{"formula": "tetragonal AgIr2P2Cl", "sg": "I4/mmm, no. 139", "xc": "PBEsol", "formation energy [eV/atom]": -0.45}
{"formula": "Al2Mo3O12", "sg": "Pbcn", "case": "neutral O vacancy, O-rich", "xc": "HSE06", "defect formation energy [eV]": 4.81}
{"formula": "rhombohedral vanadium disulfide (VS2)", "sg": "R-3m, no. 166", "xc": "r2SCAN+rVV10", "shear elastic modulus [GPa]": 11, "E-modulus [GPa]": 28}
{"formula": "CaAlSi2", "sg": "P-3m1", "xc": "r2SCANh", "atomic volume [Å3/atom]": 21.1}
{"formula": "orthorhombic Fe4Bi2O9", "sg": "Pbam, no. 55", "xc": "r2SCAN", "calculated E_g [eV]": 1.63, "lab value": "band gap 2.1 eV (approximate value)"}
{"formula": "tetragonal Al2MgTe4 (100) surface", "sg": "I-4, no. 82", "case": "against: water", "xc": "band alignment in G0W0 (on r2SCAN's bands)", "remark": "about 0.4 eV more on a face of like energy", "conduction-band margin for H₂ generation at pH 7 from one-shot GW [eV]": 0.18, "limiting driving force for water splitting at pH 7 on the most stable surface (G0W0) [eV]": 0.18}
{"formula": "orthorhombic Sc2SrS4", "sg": "Pnma, no. 62", "xc": "r2SCAN+rVV10", "formation energy [eV/atom]": -2.34}
{"formula": "BiTeI", "sg": "P3m1", "xc": "rev-vdW-DF2", "atomic volume [Å3/atom]": 38.3}
{"formula": "rhombohedral boron phosphide (BP)", "sg": "R3m, no. 160", "xc": "HSE06+D3", "calculated direct gap E_g^dir [eV]": 3.96, "ρ [g/cc]": 3.08, "signed distance to the hull of all other phases (positive above) [meV atom⁻¹]": -340, "lab value": "BP (F-43m): smallest direct gap 4.25 eV (film, photo- and electroreflectance); BP (cubic, F-43m): density 2.97 g/cm³ (theoretical density)"}
{"formula": "orthorhombic OsRe", "sg": "Pmma, no. 51", "case": "copper dissolved at low concentration", "xc": "r2SCAN", "ΔH_sol(Cu) [eV]": 0.88, "heat of solution of copper at its solubility limit [eV]": 0.88, "Cu solute misfit volume ΔV [Å^3]": -1.8, "solution enthalpy difference (at saturation minus from the element) [eV]": 0.00}
{"formula": "Ba4Tb8Rh14Ir9", "sg": "P2/m", "case": "(001) surface", "xc": "r2SCAN", "E_vac − E_F [eV]": 2.31}
{"formula": "B-gadolinium oxide (40-1) surface", "xc": "r2SCAN", "specific surface energy [J/m²]": 1.09}
{"formula": "δ-hafnium nitride (100) surface", "xc": "r2SCAN", "E_vac − E_F [eV]": 2.11, "lab value": "HfN (Fm-3m): work function 3.7 eV"}
{"formula": "LiGdMo2O8", "sg": "P2/c", "xc": "r2SCAN", "bulk modulus B_0 [GPa]": 88}
{"formula": "orthorhombic PbPt2Sb (001) surface", "sg": "Pmmn, no. 59", "xc": "PBEsol", "E_vac − E_F [eV]": 4.06}
{"formula": "Ni2Pt3Si3", "sg": "Pbam", "xc": "r2SCAN", "total magnetic moment per atom [μB/atom]": 0.00}
{"formula": "KSi2", "sg": "P-3m1", "xc": "r2SCAN", "ρ [g/cc]": 2.08, "cohesive energy E_c [eV/atom]": 3.41, "density of states at the Fermi level [per eV per atom]": 0.304}
{"formula": "Ca5Mn11BeZnP12", "sg": "P1", "xc": "r2SCAN", "atomic volume [Å3/atom]": 19.0}
{"formula": "orthorhombic Al3Rb6H4F11", "sg": "Pmm2, no. 25", "xc": "r2SCAN", "total magnetic moment per atom [μB/atom]": 0.00}
{"formula": "cubic Mn3Co2O8", "sg": "P4_332, no. 212", "xc": "r2SCAN+U", "formation energy [eV/atom]": -1.70}
{"formula": "cubic RuCeBa2O6", "sg": "Fm-3m, no. 225", "xc": "r2SCAN", "formation energy [eV/atom]": -2.76}
{"formula": "tetragonal HfPb2O4", "sg": "I4/mmm, no. 139", "xc": "HSE06", "calculated direct gap E_g^dir [eV]": 3.09}
{"formula": "RaB2O4", "sg": "R-3", "case": "(01-15) surface", "xc": "r2SCAN+rVV10", "specific surface energy [J/m²]": 0.46}
{"formula": "rhombohedral MnNi37O38", "sg": "R-3, no. 148", "xc": "r2SCAN+U", "formation energy [eV/atom]": -1.25}
{"formula": "AgBi2Te4", "sg": "C2/m", "xc": "r2SCAN+rVV10", "ρ [g/cc]": 7.80, "signed distance to the hull of all other phases (positive above) [meV atom⁻¹]": 65, "cohesive energy E_c [eV/atom]": 2.75, "density of states at the Fermi level [per eV per atom]": 0.47}
{"formula": "triclinic Mg4La6Sr2Ge4O23", "sg": "P1, no. 1", "xc": "r2SCAN+U", "ρ [g/cc]": 6.23, "signed distance to the hull of all other phases (positive above) [meV atom⁻¹]": 42}
{"formula": "tetragonal Mg3B2N4", "sg": "P4_2/nnm, no. 134", "xc": "HSE06", "calculated direct gap E_g^dir [eV]": 3.65, "ρ [g/cc]": 1.88, "signed distance to the hull of all other phases (positive above) [meV atom⁻¹]": 145}
{"formula": "rhombohedral Sn2CaN2", "sg": "R-3m, no. 166", "xc": "r2SCAN+rVV10", "atomic volume [Å3/atom]": 18.3}
{"formula": "triclinic In8ZrRuB10O30", "sg": "P-1, no. 2", "xc": "HSE06", "calculated E_g [eV]": 1.97}
{"formula": "tetragonal Bi4Re16Ta14Ti4Na", "sg": "P4/mmm, no. 123", "xc": "r2SCAN", "total magnetic moment per atom [μB/atom]": 0.00}
{"formula": "tetragonal Ru5WTi2B2", "sg": "P4/mbm, no. 127", "xc": "r2SCAN", "shear elastic modulus [GPa]": 155, "E-modulus [GPa]": 394}
{"formula": "tetragonal Sn4AuRh (101) surface", "sg": "P4/mmm, no. 123", "xc": "r2SCAN", "specific surface energy [J/m²]": 0.53}